First-principles data

hexagonal AuCuTi (P6/mmm), 2 + 2 superlattice; DFT-PBEsol; formation energy per atom -0.20 eV/atom
orthorhombic ZnIr2La2 (Immm); DFT-PBEsol; formation energy per atom -0.60 eV/atom
HfAuGa (F-43m); PET-MAD-S 1.6 (machine-learned potential); formation energy per atom -0.49 eV/atom
trigonal V5Ta (P-3m1); PET-OMat-S (machine-learned potential); formation energy per atom 0.04 eV/atom
SnZnO3, sheet; DFT (LDA); formation energy per atom -1.61 eV/atom
Pd3AuIn (C2/c); MACE-MPA-0 (machine-learned potential); formation energy per atom -0.36 eV/atom
cubic HgNi4Hf (F-43m); mBEEF (remark: doubtful: it includes the strain energy of another functional's geometry); formation energy per atom -0.32 eV/atom
Ti2Ni3 (Cmcm); DFT-r2SCAN; formation energy per atom -0.42 eV/atom
cubic Ag4SbBi (F-43m); AM05 (remark: doubtful: it includes the strain energy of another functional's geometry); formation energy per atom 0.08 eV/atom
monoclinic Ni2PtCuCo2Si6 (Pm), 1 + 1 superlattice; PET-OMat-S (machine-learned potential); formation energy per atom -0.30 eV/atom
tetragonal ZnPd2Ag2Sr2Ge3 (P-4m2), 1 + 1 superlattice; DFT-r2SCAN; formation energy per atom -0.52 eV/atom
Ga2TeS (P63mc); optPBE-vdW (remark: doubtful: it includes the strain energy of another functional's geometry); formation energy per atom -0.48 eV/atom
Ca2Ir3Pb (R-3m); BEEF-vdW (remark: doubtful: it includes the strain energy of another functional's geometry); formation energy per atom -0.22 eV/atom
orthorhombic GaAgSeS (Pmm2), 1 + 1 superlattice; SevenNet-0+D3(BJ) (machine-learned potential); formation energy per atom -0.48 eV/atom
tetragonal Ni2YSiGe (P4/nmm), 1 + 1 superlattice; MACE-MPA-0 (machine-learned potential); formation energy per atom -0.78 eV/atom
La2FeRuGe2 (P-4m2), 1 + 1 superlattice; DFT-HSE06; formation energy per atom -0.46 eV/atom
CsSbTe2 (R3m); DFT-PBEsol; formation energy per atom -0.51 eV/atom
La2Lu2SiGeO (P4/mmm), 2 + 2 superlattice; DFT-HSE06; formation energy per atom -1.48 eV/atom
Cs2MoI6 (P-3m1); DFT-PBEsol; formation energy per atom -1.01 eV/atom
orthorhombic PdNiNb (Pmmm), 1 + 1 superlattice; DFT-r2SCAN; formation energy per atom -0.30 eV/atom
TaSi2 (I4/mmm); MACE-MPA-0 (machine-learned potential); formation energy per atom -0.40 eV/atom [measured: TaSi2 (hexagonal, P6222): formation enthalpy -119.2 kJ/mol]
KNaCd2Sb2 (P-3m1); DFT-r2SCAN; formation energy per atom -0.47 eV/atom
tetragonal Al4CuCoTi4 (P4mm), 2 + 2 superlattice; DFT-HSE06 (remark: doubtful: it includes the strain energy of another functional's geometry); formation energy per atom -0.37 eV/atom
Cu6TiIn (P21/m), 2 + 2 superlattice; r2SCAN+SOC (remark: doubtful: it includes the strain energy of another functional's geometry); formation energy per atom -0.05 eV/atom
orthorhombic PtRuV2 (Pmmm), 2 + 2 superlattice; SevenNet-l3i5 (machine-learned potential); formation energy per atom -0.35 eV/atom
hexagonal IrGe (P63/mmc); DFT-r2SCAN; formation energy per atom -0.30 eV/atom [measured: IrGe (Pnma): formation enthalpy -66.21 kJ/mol, or -0.3431 eV/atom (direct synthesis calorimetry)]
orthorhombic Sn2Ir2Li (Pmmn); optB88-vdW (remark: doubtful: it includes the strain energy of another functional's geometry); formation energy per atom -0.19 eV/atom
orthorhombic Pt2NiCoRu2V2 (Pmmm), 2 + 2 superlattice; MACE-MPA-0 (machine-learned potential); formation energy per atom -0.31 eV/atom
hexagonal SnTi2 (P63/mmc); DFT-r2SCAN; formation energy per atom -0.38 eV/atom
triclinic CuLiGeSe3 (P1), 1 + 1 superlattice; DFT-PBEsol; formation energy per atom -0.48 eV/atom
monoclinic Au2Li2SeS (C2/m), 2 + 2 superlattice; DFT-HSE06; formation energy per atom -0.74 eV/atom
Zn2Pb2PBi2Sb (P1); DFT-PBEsol; formation energy per atom 0.13 eV/atom